{"formula": "BeHg3Te4 (beryllium mercury telluride)", "sg": "I-42m, #121", "xc": "MS0", "formation energy from the elements [eV atom⁻¹]": -0.29}
{"formula": "Ba2ZrMnO6", "sg": "Fm-3m", "xc": "HISS", "remark": "not the ground state", "magnetization M [Bohr magnetons per atom]": 0.30}
{"formula": "ordered Cd2SnSe0.5Te2.5", "sg": "P3m1, #156", "case": "on the lattice of Pb4Sn2SeTe5", "xc": "HSE06 hybrid DFT", "theoretical min. direct gap [eV]": 1.216}
{"formula": "Nb2AuC (niobium gold carbide)", "sg": "R-3m, #166", "xc": "r2SCAN meta-GGA", "frequency of the lowest Γ-point optical mode (negative values denote imaginary frequencies) [cm⁻¹]": 74.73}
{"formula": "ZnO", "sg": "F-43m", "case": "+2.4% uniaxial strain along [001]", "xc": "DFT-LDA", "volume per atom [Å³ per atom]": 11.4, "expt.": "unstrained ZnO (P63mc): volume = 11.90 Å³/atom (293 K, diffraction)"}
{"formula": "C1 Hf2 N2 Ti1", "sg": "Imm2, #44", "xc": "SevenNet-l3i5 (machine-learned potential)", "frequency of the lowest Γ-point optical mode (negative values denote imaginary frequencies) [cm⁻¹]": 114.3}
{"formula": "ordered Mg0.75Zn0.25O", "sg": "Pmmm, #47", "case": "at 8 GPa", "xc": "HSE06+BSE", "RI at 589 nm (incl. excitons)": 1.889}
{"formula": "HfZr4MoN6 (hafnium zirconium molybdenum nitride)", "sg": "P3m1, #156", "xc": "PET-MAD-S 1.6 (machine-learned potential)", "c44 [GPa]": 134.6, "Hill-averaged Poisson ratio": 0.222, "longitudinal wave speed cL in a polycrystal [km s⁻¹]": 7.110, "transverse acoustic velocity vT in polycrystalline form [km s⁻¹]": 4.250, "elastic-constant Debye temperature TD [K]": 619.4}
{"formula": "Ta3W5", "sg": "Im-3m", "xc": "HSE12", "frequency of the lowest Γ-point optical mode (negative values denote imaginary frequencies) [cm⁻¹]": 150.3}
{"formula": "ZnTiF6 (zinc titanium fluoride)", "sg": "Fm-3m, #225", "case": "+1.5% biaxial strain in the (001) plane", "xc": "r2SCAN meta-GGA", "volume per atom [Å³ per atom]": 14.9}
{"formula": "Zr2Se", "sg": "Cmcm", "xc": "optB88-vdW", "theoretical bandgap energy [eV]": 0.00}
{"formula": "Cd4 S5 Te2 Zn3", "sg": "R3m, #160", "case": "-0.5% biaxial strain in the (0001) plane", "xc": "DFT (PBEsol)", "volume per atom [Å³ per atom]": 24.5}
{"formula": "LuAu2GaS4", "sg": "I-4", "xc": "PET-OMat-S (machine-learned potential)", "volume per atom [Å³ per atom]": 23.6}
{"formula": "LuRhH6 (lutetium rhodium hydride)", "sg": "R-3m, #166", "xc": "DFT-LDA", "c13 [GPa]": 57.93, "c33 [GPa]": 151.8, "c44 [GPa]": 42.72, "Hill-averaged Poisson ratio": 0.265, "longitudinal wave speed cL in a polycrystal [km s⁻¹]": 4.587, "transverse acoustic velocity vT in polycrystalline form [km s⁻¹]": 2.594}
{"formula": "F1 La1 S1", "sg": "P-6m2, #187", "xc": "DFT-LDA", "volume per atom [Å³ per atom]": 18.7, "expt.": "F1 La1 S1 (P4/nmm): volume = 18.96 Å³/atom (diffraction)"}
{"formula": "BaPtInSn2", "sg": "Imm2", "xc": "PET-MAD-S 1.6 (machine-learned potential)", "volume per atom [Å³ per atom]": 27.0}